Computed values

1. C11b NbSi₂ (I4/mmm): LDA volume 14.3 Å³ per atom; vs experiment: NbSi2 (P6222): volume 14.60 Å³/atom (diffraction)
2. MgZn₂SSe₂ (Cmc2₁): PET-OMat-S (machine-learned potential) ΔEf -0.93 eV atom⁻¹